Computed values

Experimentally, Cu2O (Pn-3m) at ambient pressure has a volume of 12.97 Å³/atom (diffraction). When Cu2O in Pn-3m (pressurized to 4 GPa) is calculated with rigid-ion Morse (force field), the mean atomic volume is 12.6 Å³/atom.
We ran PBE+D3(BJ) on ordered In0.25Ga0.75Te0.25Se0.75 in P3m1 (pressurized to 3 GPa) and found that its mean atomic volume is 24.8 Å³/atom.
When Ge4MoNi in R-3m is calculated with PET-OMat-S (machine-learned potential), the mean atomic volume is 16.8 Å³/atom.
We ran TPSS on CoPt3Si4 in P2_1/m (+3% isotropic strain within the (010) plane) and found that its mean atomic volume is 14.4 Å³/atom.
When K2MgTiO4 in Pmm2 is calculated with MACE-MPA-0 (machine-learned potential), the mean atomic volume is 13.3 Å³/atom.
When BC2V in R3m is calculated with DFT (PBE), the mean atomic volume is 9.0 Å³/atom.
When C5Ta4V in R-3m (-1% isotropic strain within the (0001) plane) is calculated with DFT (PBE), the mean atomic volume is 10.7 Å³/atom.
Experiment gives unstrained La2O2S (P-3m1) a volume of 19.70 Å³/atom (diffraction). When hexagonal La2O2S (+0.75% isotropic strain within the (0001) plane) is calculated with MACE-MPA-0 (machine-learned potential), the mean atomic volume is 20.1 Å³/atom.
We ran DFT (r2SCAN) on CoTi in Pm-3m (pressurized to 6 GPa) and found that its mean atomic volume is 12.5 Å³/atom.
When ZrTi3O8 in P2 (+0.8% uniaxial strain along [001]) is calculated with DFT (PBEsol), the mean atomic volume is 10.7 Å³/atom.
When Co2Si6Zr in P-3m1 (+2% isotropic strain within the (11-20) plane) is calculated with DFT (PBE), the mean atomic volume is 15.0 Å³/atom.
When NiAs-type ScTe in P63/mmc (+3% biaxial strain in the (0001) plane) is calculated with AM05, the mean atomic volume is 25.2 Å³/atom.
When ordered PbS0.2Se0.8 in Immm is calculated with DFT (r2SCAN), the mean atomic volume is 28.9 Å³/atom.
Experiment gives In2Pt (Fm-3m) at ambient pressure a volume of 21.37 Å³/atom (diffraction). We ran DFT (r2SCAN) on In2Pt in Fm-3m (pressurized to 4 GPa) and found that its mean atomic volume is 21.2 Å³/atom.
When SnPtS3Se in P3m1 (-2.4% biaxial strain in the (0001) plane) is calculated with r2SCAN+rVV10, the mean atomic volume is 21.3 Å³/atom.
We ran optB88-vdW on ordered Mg0.5Zn0.5O in R-3m (+2.4% isotropic strain within the (0001) plane) and found that its mean atomic volume is 10.2 Å³/atom.
When SiTe6Ti2 in C2/m (-1% isotropic strain within the (001) plane) is calculated with rev-vdW-DF2, the mean atomic volume is 27.8 Å³/atom.
We ran optB88-vdW on AlAs3In2 in I-4m2 and found that its mean atomic volume is 27.2 Å³/atom.
We ran DFT (r2SCAN) on ordered Sn0.5Ge0.25Si0.25 in Pm (uniaxial strain ε = -1% along [001]) and found that its mean atomic volume is 27.8 Å³/atom.
When ordered In0.4Ga0.2Al0.4Sb in Cm is calculated with PET-MAD-S 1.6 (machine-learned potential), the mean atomic volume is 31.5 Å³/atom.
When CaI2 in Pnnm is calculated with PET-MAD-S 1.6 (machine-learned potential), the mean atomic volume is 41.5 Å³/atom.
We ran DFT (PBE) on C2HfTa in P-6m2 and found that its mean atomic volume is 11.8 Å³/atom.
We ran DFT-LDA on AlBaHSi in P3m1 and found that its mean atomic volume is 20.0 Å³/atom.
We ran DFT (PBEsol) on O2PbSn in R3m and found that its mean atomic volume is 18.0 Å³/atom.
Experiment gives ErS (Fm-3m) a volume of 20.15 Å³/atom (diffraction). We ran PET-OMat-S (machine-learned potential) on ErS in P6_3/mmc and found that its mean atomic volume is 20.8 Å³/atom.
We ran PET-OMAD-S (machine-learned potential) on In3GaPAs3 in Pmm2 and found that its mean atomic volume is 26.1 Å³/atom.
When inverse perovskite AlNTi3 (uniaxial strain ε = +3% along [110]) is calculated with RPBE, the mean atomic volume is 14.5 Å³/atom.
When Ga4InN6Y in P3m1 (-1.5% isotropic strain within the (0001) plane) is calculated with DFT (PBEsol), the mean atomic volume is 12.8 Å³/atom.
When F7KRb2V in P4/mbm is calculated with PBE+U, the mean atomic volume is 18.4 Å³/atom.
When CaCd2PSb in P3m1 is calculated with PET-MAD-S 1.6 (machine-learned potential), the mean atomic volume is 25.5 Å³/atom.
We ran rigid-ion Morse (force field) on Ruddlesden-Popper O4SnSr2 in I4/mmm (+0.5% isotropic strain within the (001) plane) and found that its mean atomic volume is 15.1 Å³/atom.
We ran DFT (r2SCAN) on BaBiNaNbO6 in F-43m (pressurized to 4 GPa) and found that its mean atomic volume is 14.3 Å³/atom.